How well do first-principles methods describe AgTlO2 (R-3m)?

Lattice constant c. Calculations give 19.2 Å with DFT (r2SCAN). Measurements give 18.818 Å (3-layer polytype, powder).

Lattice constant a. Calculations give 3.427 Å with DFT (r2SCAN). In the lab it is 3.568 Å (3-layer polytype, powder).